DFT results

formula  symmetry  theory  result  expt.
K2PuTiTe4  #10  HSE  calculated minimum direct band gap 1.38 eV  -
Cs5BiO  Immm  r2SCAN+rVV10  calculated minimum direct band gap 0.48 eV; calculated band gap in the presence of spin-orbit coupling 0.21 eV  -
Sr2Ti6O11N2  #8  HSE  calculated minimum direct band gap 3.64 eV; calculated band gap in the presence of spin-orbit coupling 3.62 eV  -
K2Pu3O6  C2/m  r2SCAN+U  calculated minimum direct band gap 0.30 eV; calculated band gap in the presence of spin-orbit coupling 0.19 eV  -
AgF2  I4/mcm  HSE  calculated minimum direct band gap 1.08 eV; calculated band gap in the presence of spin-orbit coupling 0.92 eV; calculated spin-orbit-corrected direct band-gap energy 0.92 eV  AgF2 (alpha-AgF2, Pbca): band gap = 2.2 eV (ceramic, spectroscopic ellipsometry)
Ba3CdTc2O9  #164  r²SCAN  calculated minimum direct band gap 0.18 eV  -
Ba2SrCaO4  #10  HSE  calculated minimum direct band gap 3.75 eV; calculated band gap in the presence of spin-orbit coupling 3.70 eV  -
CuMg2Nb2O8  #15  HSE  calculated minimum direct band gap 3.37 eV  -
InHfF6  #225  HSE  calculated minimum direct band gap 1.66 eV; calculated band gap in the presence of spin-orbit coupling 1.58 eV  -
RhIrCl6  #5  r2SCAN+rVV10  calculated minimum direct band gap 1.70 eV; calculated band gap in the presence of spin-orbit coupling 1.47 eV  -
Li3TaO4  P2/c  HSE  calculated minimum direct band gap 6.32 eV; calculated band gap in the presence of spin-orbit coupling 6.20 eV; calculated spin-orbit-corrected direct band-gap energy 6.29 eV  Li3TaO4 (alloy, Fm-3m): smallest direct gap = 4.95 eV (diffuse reflectance), band gap = 4.65 eV
Na2CuAlAs2  #72  HSE  calculated minimum direct band gap 1.42 eV; calculated band gap in the presence of spin-orbit coupling 1.41 eV  -
AgPdF4  #12  HSE  calculated minimum direct band gap 1.53 eV  -
Pb7Bi4Se13  #12  HSE  calculated minimum direct band gap 0.95 eV; calculated band gap in the presence of spin-orbit coupling 0.33 eV; calculated spin-orbit-corrected direct band-gap energy 0.33 eV  band gap = 0.29 eV (monoclinic), band gap = 0.23 eV (diffuse reflectance)
EuSn3I8  #166  HSE  calculated minimum direct band gap 2.15 eV  -
LiHfNiAl  #216  HSE  calculated minimum direct band gap 1.62 eV; calculated band gap in the presence of spin-orbit coupling 0.99 eV; calculated spin-orbit-corrected direct band-gap energy 1.45 eV  -